Calculated properties

According to SevenNet-l3i5 (machine-learned potential), ordered AlTa0.5Nb0.5Se4 (Immm, no. 71) has an average volume per atom of 24.0 Å^3/atom.

At the TPSS level, Sr3GaO (Pm-3m, no. 221) shows an average volume per atom of 27.2 Å^3/atom.

According to PET-MAD-S 1.6 (machine-learned potential), Rb2AgInI4 (P2/m, no. 10) has an average volume per atom of 41.9 Å^3/atom.

According to r²SCAN, CaBi2SO3 (Cm, no. 8) has an average volume per atom of 21.3 Å^3/atom.

According to r²SCAN, CaSn3Se4 (Cmmm, no. 65) has an average volume per atom of 27.3 Å^3/atom.

According to LDA, NaAlSi (P4/nmm, no. 129) has an average volume per atom of 19.8 Å^3/atom. In the lab, it shows a volume of 21.03 Å³/atom (diffraction).

At the r2SCAN+rVV10 level, BaAu (P6_3/mmc, no. 194) shows an average volume per atom of 34.0 Å^3/atom. Measurements on BaAu (Pnma) find a volume of 32.83 Å³/atom (diffraction).

At the r²SCAN level, tau-MnAl (P4/mmm) (+0.5% uniaxial strain along [100]) shows an average volume per atom of 13.5 Å^3/atom.

At the PET-OMat-S (machine-learned potential) level, K2ScTlI6 (R3) shows an average volume per atom of 46.8 Å^3/atom.

At the MACE-MPA-0 (machine-learned potential) level, Zr2VZn (P4/mmm, no. 123) shows an average volume per atom of 18.5 Å^3/atom.

At the PET-MAD-S 1.6 (machine-learned potential) level, Ti4Si2CN (P-3m1) shows an average volume per atom of 12.6 Å^3/atom.

According to HSE06, potassium germyl (R3m, no. 160) has an average volume per atom of 18.0 Å^3/atom.